Computed values

Zr6C5 [C2/m] by PET-OMAD-S (machine-learned potential) (remark: without LO-TO splitting) -> highest optical phonon frequency at Γ 633 cm-1
Cu2SnS3 [Cc] by revPBE+D3 -> E_f -0.42 eV per atom [measured: formation enthalpy -263.8 kJ/mol (powder, measured enthalpy of 2CuS + SnS reaction)]
SrAl2ZrO6 [P-3m1] by MACE-MPA-0 (machine-learned potential) -> modulus of rigidity (Hill average) 50.87 GPa, VRH Young's modulus 137.0 GPa, single-crystal elastic constant C11 174.2 GPa, single-crystal elastic constant C12 119.2 GPa, single-crystal elastic constant C13 126.9 GPa, single-crystal elastic constant C33 286.3 GPa
Cd2SeTe [P-4m2] by HSE06@PBE -> calculated minimum direct band gap 1.237 eV
Li5TaO5 [C2/m] by GGA-PBE -> calculated minimum direct band gap 3.938 eV
PbH2 [P41212] by LDA -> cell volume per atom 15.0 Å³/atom
ordered InSb0.25P0.75 [P-43m] by GGA-PBEsol -> E_f -0.14 eV per atom
zinc-blende InAs [F-43m] by GFN1-xTB (tight binding) -> modulus of rigidity (Hill average) 13.86 GPa, VRH Young's modulus 38.19 GPa, single-crystal elastic constant C11 63.33 GPa, single-crystal elastic constant C12 46.30 GPa, single-crystal elastic constant C44 19.21 GPa, Poisson's ratio νH in the Hill approximation 0.378 [measured: shear modulus 28 GPa, Young's modulus 74 GPa, C11 83.29 GPa (zincblende, 298 K, n-type, ultrasound), C12 46.4 GPa (cubic), C44 39.6 GPa (single crystal, 298 K, adiabatic), Poisson's ratio 0.3]
PtZrTaNbS8 [P2/m] by LDA -> density of electronic states g(E) within roughly 0.4 eV on either side of the Fermi level 0.427 states/eV per atom
ordered Ga0.5Al0.5Bi [P-4m2] by PBE+D3(BJ) -> cell volume per atom 32.0 Å³/atom
NbWVS6, sheet by PET-OMAD-S (machine-learned potential) -> E_f -1.00 eV per atom
WSSe, sheet, +1% uniaxial strain in its plane, at right angles to a shortest lattice vector by PET-OMat-S (machine-learned potential) -> strain energy 1.078 meV per atom, uniaxial stress (tension positive) 1.122 N/m
CaZrMoO6 [P312] by MACE-MPA-0 (machine-learned potential) -> modulus of rigidity (Hill average) 38.62 GPa, VRH Young's modulus 100.8 GPa, single-crystal elastic constant C11 205.2 GPa, single-crystal elastic constant C12 105.6 GPa, single-crystal elastic constant C13 46.07 GPa, single-crystal elastic constant C33 82.91 GPa
ordered W0.5Mo0.5S2, free-standing 2D crystal, +1% in-plane uniaxial strain perpendicular to the shortest lattice vector by GFN1-xTB (tight binding) -> mh* (harmonic average over directions) 1.124 m_0, strain energy 0.872 meV per atom, uniaxial stress (tension positive) 0.909 N/m
ordered Ga0.5Al0.5N [P4/mmm] by PET-OMAD-S (machine-learned potential) -> energy difference ΔE with respect to the Pm ordered configuration 7.732 meV per atom
NbMoRuCo [Pmmm], (001) biaxial strain, ε = +2.4% by GGA-PBE -> density of electronic states g(E) within roughly 0.2 eV on either side of the Fermi level 1.182 states/eV per atom, ⟨vF⟩ 4.074 10⁵ m/s, mean in-plane stress σ∥ (positive = tensile) 3.755 GPa
ordered InP0.8As0.2 [Imm2] by PBE+D4 -> calculated minimum direct band gap 0.310 eV
monoclinic WO3 [P21/c], +2% biaxial strain in the (001) plane by GGA-PBEsol -> lattice parameter along the a axis 7.767 Å, cell length b 7.648 Å, length of lattice vector c 7.511 Å, D_calc 6.902 g/cc, mean distance to the closest neighbouring atom 1.816 Å, d_min(O–first shell) 1.791 Å [measured: WO3 (monoclinic, P21/c): a = 7.297, b = 7.528, c = 7.68 Å (powder, P21/n setting, XRD Rietveld refinement, on the paper's own axes); unstrained WO3 (P21/c): density 7.16 g/cm³ (specific gravity)]
TiO2(B) [C2/m] by GGA-PBE -> lattice parameter along the a axis 12.29 Å, cell length b 3.760 Å, length of lattice vector c 6.626 Å, D_calc 3.624 g/cc, mean distance to the closest neighbouring atom 1.864 Å, cell angle beta (conventional cell) 107.0 ° [measured: a = 12.197, b = 3.754, c = 6.535 Å (on the paper's own axes), density 3.73 g/cm³ (TiO2(B), monoclinic)]
GaAl5P6 [Cm] by rSCAN -> calculated minimum direct band gap 2.432 eV
InB5N4As2 [Cm], lattice parameters set to InB5N4P2 values by GGA-PBE -> density of electronic states g(E) within roughly 0.4 eV on either side of the Fermi level 0.244 states/eV per atom
AlB7N8 [P-6m2], at 2 GPa by GLLB-SC -> calculated energy band gap 4.76 eV
CuAu-I-type GaSb0.5As0.5, strained +2.25% in shear between [110] and [001] by GGA-PBE -> strain energy 1.672 meV per atom, shear stress 0.899 GPa
CdSb2SnS6, free-standing 2D crystal by HSE -> CBM depth below vacuum 4.46 eV